DFT results

Crystal & Space group & measured & Method & V/N [Å³/atom] \\
\hline
C$_4$Nb$_3$TaTi & Cm, no. 8 & - & PET-OMat-S (machine-learned potential) & 12.4 \\
K$_2$NbO$_6$Ta & Fm$\bar{3}$m, no. 225 & - & SCAN+rVV10 & 12.6 \\
Al$_5$Ni$_4$Rh & P4/mmm, no. 123 & - & MACE-MPA-0 (machine-learned potential) & 12.3 \\
Au4In4SnBi3 & Pm & - & HSEsol & 25.1 \\
Al$_4$S$_3$SeTe$_2$ & Cm, no. 8 & - & DFT-HSE06 & 26.4 \\
Au$_5$Sn & R32, no. 155 & volume 17.88 Å³/atom (diffraction) & r2SCAN+SOC & 18.2 \\
ordered Rb0.5K0.5CuH2 & No. 216 & - & DFT-HSE06 & 14.7 \\
Al$_5$Ni$_2$Ru$_3$ & P2/m, no. 10 & - & DFT-PBEsol & 12.7 \\
copper germanium selenide & Cmc2$_1$, no. 36 & Cu2GeSe3 (Cc): volume 21.48 Å³/atom (293 K, diffraction) & SevenNet-l3i5 (machine-learned potential) & 22.2 \\
F$_9$Pd$_2$Pt & P321, no. 150 & - & PET-MAD-S 1.6 (machine-learned potential) & 16.4 \\
IrPdV$_{14}$ & Pm$\bar{3}$m, no. 221 & - & DFT-r2SCAN & 13.3 \\
HfIn$_5$Lu$_2$ & Cmmm, no. 65 & - & DFT-PBEsol & 22.7 \\
Mo$_2$Ta$_2$W$_5$ & Immm, no. 71 & - & DFT-PBEsol & 16.0 \\
Ag$_3$Al$_4$ & R$\bar{3}$m, no. 166 & - & DFT-r2SCAN & 16.4 \\
La$_2$PdRh & Pm, no. 6 & - & optB88-vdW & 25.2 \\
Ni4AgS8 & F-43m & - & DFT-r2SCAN & 17.3 \\
BeCdSeTe & P3m1, no. 156 & - & MS1 & 25.6 \\
CoCu$_3$Ni$_4$ & P3m1, no. 156 & - & DFT-PBEsol & 10.7 \\
GaMgPd & Pnma, no. 62 & - & DFT-PBEsol & 16.2 \\
Cs4HF2Br & Pmmm & - & DFT (LDA) & 30.2 \\
Al$_2$CuNiRu & I4mm, no. 107 & - & PET-OMat-S (machine-learned potential) & 12.7 \\
Ca$_3$RhSn$_3$ & C2/m, no. 12 & - & DFT-r2SCAN & 26.8 \\
Fe$_4$TiZn$_{40}$Zr & F$\bar{4}$3m, no. 216 & - & WC & 13.7 \\
Ga$_2$Ir$_2$Ta$_2$Zr & R$\bar{3}$m, no. 166 & - & PET-OMat-S (machine-learned potential) & 18.5 \\